Computed values

| Formula | Symmetry | System | Theory | Remark | Estimated position of the lowest-energy 4f–5d absorption of trivalent cerium [eV] |
|---|---|---|---|---|---|
| tetragonal Ba4MgC4N8F2 | I-4 | - | r2SCAN+U ΔSCF, scaled to measurement | - | 3.43 |
| rhombohedral SrB2S4 | R-3 | - | PBEsol ΔSCF, scaled to measurement | - | 3.13 |
| trigonal MgBaO2 | P3_121 | - | r2SCAN+U ΔSCF, scaled to measurement | - | 3.53 |
| orthorhombic Sr2OI2 | Ibam | - | PBEsol ΔSCF, scaled to measurement | - | 3.14 |
| monoclinic Lu2GeO5 | C2/c | - | r2SCAN+U ΔSCF, scaled to measurement | - | 3.36 |
| monoclinic Ba2Cd2P2O11Te | P2_1/c | - | r2SCAN+U ΔSCF, scaled to measurement | in a strongly distorted host | 3.97 |
| orthorhombic LuCaNaF6 | Imm2 | - | r2SCAN+U ΔSCF, scaled to measurement | - | 4.05 |
| rhombohedral NaLuS2 (sodium lutetium sulfide) | R-3m | - | PBEsol ΔSCF, scaled to measurement | - | 2.52 |
| strontianite (strontium carbonate) | - | - | r2SCAN+U ΔSCF, scaled to measurement | - | 3.70 |
| orthorhombic Ba(ClO3)2 (barium chlorate) | Fdd2 | - | PBEsol ΔSCF, scaled to measurement | - | 4.50 |
| Rb2KYF6 | P21/c | - | r2SCAN+U ΔSCF, scaled to measurement | - | 3.96 |
| orthorhombic BaSiN2 | Cmce | - | r2SCAN+U ΔSCF, scaled to measurement | - | 3.12 |
| SrMg2N2 | P-3m1 | - | r2SCAN+U ΔSCF, scaled to measurement | - | 1.92 |
| La2MgSnO6 | R-3 | - | PBEsol ΔSCF, scaled to measurement | - | 4.22 |
| cubic HfCa6O8 | Fm-3m | - | r2SCAN+U ΔSCF, scaled to measurement | - | 2.59 |
| tetragonal AlSr2O3F | P4/nmm | - | r2SCAN+U ΔSCF, scaled to measurement | - | 3.58 |
| GdGaF6 | R-3 | - | r2SCAN+U ΔSCF, scaled to measurement | - | 4.48 |
| Ba2P2S6 | P21/c | - | r2SCAN+U ΔSCF, scaled to measurement | - | 3.40 |
| monoclinic Gd2GeB2O8 | P2_1/c | - | r2SCAN+U ΔSCF, scaled to measurement | - | 3.55 |
| cubic lutetium(III) oxide | - | - | r2SCAN+U ΔSCF, scaled to measurement | - | 2.43 |
| orthorhombic Al2SrSe4 | Cccm | - | r2SCAN+U ΔSCF, scaled to measurement | - | 3.06 |
| monoclinic HfCa3Si2O9 | P2_1/c | - | PBEsol ΔSCF, scaled to measurement | - | 3.37 |
| double perovskite Ba2YSbO6 | Fm-3m | - | PBEsol ΔSCF, scaled to measurement | - | 3.32 |
| cubic Y2CaO4 | Fd-3m | - | r2SCAN+U ΔSCF, scaled to measurement | - | 2.73 |
| orthorhombic La2SiO4Se | Pbcm | - | PBEsol ΔSCF, scaled to measurement | - | 3.64 |
| tetragonal Sr5B4TeO14 | P4/mnc | - | r2SCAN+U ΔSCF, scaled to measurement | - | 3.18 |
| monoclinic Ba2SiSe2S2 | P2_1/m | - | PBEsol ΔSCF, scaled to measurement | - | 3.28 |
| rhombohedral Al5La9S21 | R3 | - | r2SCAN+U ΔSCF, scaled to measurement | - | 2.80 |
| trigonal Sr3ZnTa2O9 (strontium zinc tantalate) | P-3m1 | - | r2SCAN+U ΔSCF, scaled to measurement | - | 3.79 |
| NaSrCaSi4O10F | P-1 | site: Sr | r2SCAN+U ΔSCF, scaled to measurement | - | 3.74 |
| triclinic SrSiO3 (strontium metasilicate) | P-1 | - | r2SCAN+U ΔSCF, scaled to measurement | - | 3.70 |
| cubic ZrHfSrBaO6 | F-43m | - | r2SCAN+U ΔSCF, scaled to measurement | - | 4.07 |